PET-MAD-S 1.6 (machine-learned potential) run on InZn2AgSe4 (space group Pm) finished: volume = 25.3 Å³/atom
r2SCAN+D3(BJ) run on Ga2CS (space group R3m), +1% [0001] uniaxial strain finished: volume = 16.2 Å³/atom
SevenNet-l3i5 (machine-learned potential) run on L10 PtZn (space group P4/mmm), -0.5% biaxial strain in the (001) plane finished: volume = 14.6 Å³/atom [experimental value: unstrained PtZn (P4/mmm): volume = 14.40 Å³/atom (diffraction)]
r2SCAN run on Ti2HfPb3O9 (space group Cmmm) finished: volume = 12.9 Å³/atom
PBE+D3(BJ) run on Pt3ZrSe8 (space group C2/m) finished: volume = 21.3 Å³/atom
PET-OMAD-S+D3(BJ) (machine-learned potential) run on ordered In0.5Ga0.5Se0.25Te0.75 (space group Fmm2), biaxial ε∥ = -0.75%, (001) plane finished: volume = 25.3 Å³/atom
PBEsol run on Ni3Fe2Mn (space group C2/m), -1% [100] uniaxial strain finished: volume = 10.6 Å³/atom
PBE+U run on Au3Gd2RbTe5 (space group Cmcm) finished: volume = 34.1 Å³/atom
LDA run on ordered Sn0.5Ge0.5 (space group P3m1), biaxial ε∥ = +2%, (0001) plane finished: volume = 29.0 Å³/atom
SevenNet-0 (machine-learned potential) run on Zn2CaMgO4 (space group P-42m) finished: volume = 13.7 Å³/atom
optB88-vdW run on TiSe2 (space group Pa-3), pressurized to 2 GPa finished: volume = 20.8 Å³/atom [experimental value: TiSe2 (P-3m1) at ambient pressure: volume = 21.80 Å³/atom (diffraction)]
LDA run on hexagonal InNi2 finished: volume = 13.1 Å³/atom [experimental value: volume = 13.56 Å³/atom (diffraction)]
PET-OMAD-S (machine-learned potential) run on GaIn4CuS8 (space group F-43m), biaxial ε∥ = -2%, (111) plane finished: volume = 20.3 Å³/atom
PET-OMat-S (machine-learned potential) run on Bi-IV (space group Cmce), biaxial ε∥ = -0.75%, (100) plane finished: volume = 32.3 Å³/atom [experimental value: unstrained Bi (R-3m): volume = 35.39 Å³/atom (diffraction)]
LDA run on Al4C2Ge (space group R3m), pressurized to 4 GPa finished: volume = 13.4 Å³/atom
Stillinger-Weber (force field) run on ordered CdS0.25Se0.5Te0.25 (space group Pm), biaxial ε∥ = -2%, (001) plane finished: volume = 27.7 Å³/atom
PET-MAD-S 1.6 (machine-learned potential) run on perovskite AlTi3N, pressurized to 3 GPa finished: volume = 13.7 Å³/atom
MACE-MPA-0 (machine-learned potential) run on PdCo (space group P3m1) finished: volume = 13.4 Å³/atom
r2SCAN run on BaNbPO2 (space group P4/mmm) finished: volume = 17.3 Å³/atom
PET-OMat-S (machine-learned potential) run on Al2RhRu (space group P4/mmm) finished: volume = 13.5 Å³/atom
SevenNet-l3i5 (machine-learned potential) run on ZrZn4P2As2 (space group P4/mmm) finished: volume = 20.1 Å³/atom
LDA run on Cd3Y (space group Fm-3m), pressurized to 3 GPa finished: volume = 20.3 Å³/atom [experimental value: Cd3Y (Fm-3m) at ambient pressure: volume = 25.45 Å³/atom (diffraction)]
PBE run on WC-type MoN (space group P-6m2), biaxial ε∥ = +3%, (0001) plane finished: volume = 10.7 Å³/atom [experimental value: unstrained MoN (P63mc): volume = 10.01 Å³/atom (diffraction)]
CHGNet 0.3.0+D3(BJ) (machine-learned potential) run on InS (space group C2/m), biaxial ε∥ = +3%, (010) plane (remark: doubtful: it relaxed to a cell whose proportions differ from the given one's by over 8%) finished: volume = 24.0 Å³/atom [experimental value: unstrained InS (Pnnm): volume = 23.29 Å³/atom (diffraction)]
PET-OMAD-S (machine-learned potential) run on AlIn2AsSb2 (space group Imm2) finished: volume = 30.3 Å³/atom
PBEsol run on Au2Mn (space group I4/mmm), biaxial ε∥ = +1.6%, (001) plane finished: volume = 16.3 Å³/atom
PET-OMAD-S (machine-learned potential) run on WTiN2 (space group P4/mmm) finished: volume = 9.6 Å³/atom
PBEsol run on ZnY2Se4 (space group P3m1), pressurized to 1.5 GPa finished: volume = 30.0 Å³/atom
PBE+U run on AgCo5F12 (space group Cmmm) finished: volume = 12.5 Å³/atom
PET-OMat-S (machine-learned potential) run on fluorite-type Al2Pt (space group Fm-3m) finished: volume = 17.6 Å³/atom [experimental value: volume = 17.20 Å³/atom (diffraction)]
r2SCAN run on cubic SnBaO3, biaxial ε∥ = +1.5%, (111) plane finished: volume = 14.4 Å³/atom [experimental value: unstrained SnBaO3 (Pm-3m): volume = 13.87 Å³/atom (diffraction)]
PBE run on Zn2MgO3 (space group Cm), +1% [010] uniaxial strain finished: volume = 12.4 Å³/atom